First-principles data

In experiments on ZrAl3 (I4/mmm), the volume is 17.28 Å³/atom (diffraction). At the PBE level, L12 ZrAl3 (Pm-3m) shows a cell volume per atom of 17.3 Å³/atom.
At the MACE-MPA-0 (machine-learned potential) level, NbAgLi2O4 (P-6m2, No. 187) shows a cell volume per atom of 13.3 Å³/atom.